Calculated properties

As measured, BaZrO3 (Pm-3m) has a volume of 14.73 Å³/atom (diffraction). At the r²SCAN level, cubic BZO shows an atomic volume of 15.0 Å³/atom.

At the PET-OMat-S (machine-learned potential) level, RuCoTiSi6 (I4mm) shows a compression modulus of 144 GPa.

According to MACE-MPA-0 (machine-learned potential), rhombohedral intermetallic TiTa2NbCo8 (No. 160) (uniaxial strain ε = +1.6% along [0001]) has an E(ε) − E(0) of 2.161 meV/atom and a longitudinal stress in uniaxial tension (+) or compression (−) of 3.406 GPa.

According to SCAN, rhombohedral ruthenium cobalt silicide (RuCoSi4) (No. 166) (at a pressure of 10 GPa) has a calculated electronic band gap of 0.00 eV.

According to RPBE+SOC, cubic tantalum germanide (TaGe) (No. 216) has a calculated electronic band gap of 0.00 eV.

At the SevenNet-0 (machine-learned potential) level, tetragonal copper manganese oxide (CuMn2O3) (No. 139) shows an isotropic shear modulus μ (Hill approximation) of 33.16 GPa, an isotropic Young's modulus in the Voigt–Reuss–Hill (VRH) scheme of 92.25 GPa, an elastic stiffness c11 of 242.8 GPa, an elastic stiffness c12 of 115.7 GPa, an elastic stiffness c13 of 132.7 GPa and an elastic stiffness c33 of 129.4 GPa.

According to SevenNet-l3i5+D3(BJ) (machine-learned potential), rhombohedral intermetallic MnFe2Al (No. 166) ((11-20)-plane biaxial strain: -1%) has an E(ε) − E(0) of 2.702 meV/atom and an average in-plane stress (tensile positive) of -3.944 GPa.

At the WC level, InGa3Al2N6 (Cm) shows a calculated min. direct gap of 1.702 eV.

According to r²SCAN, C40 chromium disilicide (uniaxial strain ε = +2.4% along [0001]) has a mean transverse strain ε_trans of -0.496 %.

At the rVV10 level, orthorhombic GeTe (germanium monotelluride) (No. 62) shows a calculated min. direct gap of 0.718 eV.

At the MACE-MPA-0 (machine-learned potential) level, rhombohedral CdPbSeTe (No. 160) shows a compression modulus of 38 GPa.

At the MACE-MPA-0+D3(BJ) (machine-learned potential) level, trigonal ZnPb2STe2 (No. 156) shows an atomic volume of 34.1 Å³/atom.

According to GGA-PBEsol, MgZn3S3Se (P3m1) has an a-axis lattice constant of 3.882 Å, a lattice parameter c of 12.77 Å, a ρ_calc of 3.942 g/cm^3 and an average nearest-neighbour interatomic distance of 2.345 Å.

At the PBE0+D3(BJ)-ATM level, orthorhombic hafnium palladium silicide (HfPdSi) (No. 62) (at a pressure of 10 GPa) shows a calculated electronic band gap of 0.00 eV.

According to GGA-PBEsol, HfTi2O6 (P-3m1) (on the lattice of HfZr2O6) has an average nearest-neighbour interatomic distance of 2.115 Å and an avg. NN distance at the Ti site (8 neighbors) of 2.163 Å.

According to GGA-PBEsol, NiSi2 (Fm-3m) (at 8 GPa) has an electronic DOS in a window of about ±0.2 eV centered on the Fermi energy of 0.290 states/eV per atom and a mean Fermi speed of 6.346 10⁵ m/s.